Calculated properties

With r2SCAN, we obtain for Al$_{3}$P$_{2}$Sb (#156) (-2.4% [11$\bar{2}$0] uniaxial strain) a volume per atom of 22.9 Å³/atom.
Calculations on ZrTi2Si2 (P4/mbm) with HSE06 yield a volume per atom of 16.1 Å³/atom.
Calculations on Sr$_{5}$Sb$_{2}$OTe (#123) with r2SCAN yield a volume per atom of 32.6 Å³/atom.
With r2SCAN, we obtain for YIn$_{3}$O$_{6}$ (#146) a volume per atom of 13.2 Å³/atom.
Calculations on CsBe$_{4}$P$_{3}$ (#123) (under 8 GPa pressure) with LDA yield a volume per atom of 14.4 Å³/atom.
Calculations on Ba2AgCuBi2 (P-6m2) with r2SCAN yield a volume per atom of 32.3 Å³/atom.
With r2SCAN+D3(BJ)-ATM, we obtain for Cd4SSeTe2 (Cm) a volume per atom of 30.6 Å³/atom.
With GFN1-xTB (tight binding), we obtain for Al4P3Sb (Amm2) a volume per atom of 22.1 Å³/atom.
Calculations on NbWMo2 (Imm2) with optB88-vdW yield a volume per atom of 16.5 Å³/atom.
With r2SCAN, we obtain for La$_{2}$PtCu$_{3}$ (#25) a volume per atom of 21.2 Å³/atom.
With SCAN, we obtain for Si3C (P3m1) (at 15 GPa) a volume per atom of 13.2 Å³/atom.
Experiment gives BiVO4 (I41/amd) a volume of 14.63 Å³/atom (diffraction). With LDA, we obtain for tetragonal zircon BiVO$_{4}$ a volume per atom of 13.7 Å³/atom.
With PBEsol, we obtain for InAlSe$_{2}$ (#140) a volume per atom of 24.8 Å³/atom.
Calculations on Ge$_{2}$Si (#119) with LDA yield a volume per atom of 21.0 Å³/atom.
In the lab, MnSn2 (I4/mcm) shows a volume of 20.13 Å³/atom (diffraction). Calculations on MnSn2 (P4/mmm) with PET-OMat-S (machine-learned potential) (remark: not the ground state) yield a volume per atom of 23.3 Å³/atom.
With r2SCAN, we obtain for Si4GeSn3 (Pmm2) (+1.6% biaxial strain in the (010) plane) a volume per atom of 26.1 Å³/atom.
With r2SCAN+D3(BJ), we obtain for SrBiPO6 (P312) a volume per atom of 13.3 Å³/atom.
Calculations on CsSbCl$_{6}$ (#148) (+2.4% (0001) biaxial strain) with PBEsol yield a volume per atom of 31.4 Å³/atom.
With PBEsol, we obtain for BaYCuSe3 (Cmcm) a volume per atom of 24.8 Å³/atom.
Calculations on MgPb$_{2}$SnSe$_{4}$ (#10) with PBEsol yield a volume per atom of 25.9 Å³/atom.
With LDA, we obtain for Fe$_{2}$Si (#164) a volume per atom of 10.2 Å³/atom.
Measurements on Sn (Fd-3m) find a volume of 34.19 Å³/atom (diffraction). With LDA, we obtain for gray tin (Sn) a volume per atom of 33.7 Å³/atom.
Calculations on Ti$_{2}$Co$_{2}$Al (#71) with HSE06 yield a volume per atom of 13.4 Å³/atom.
With PBEsol, we obtain for MgHg2ZnTe4 (R3m) a volume per atom of 32.5 Å³/atom.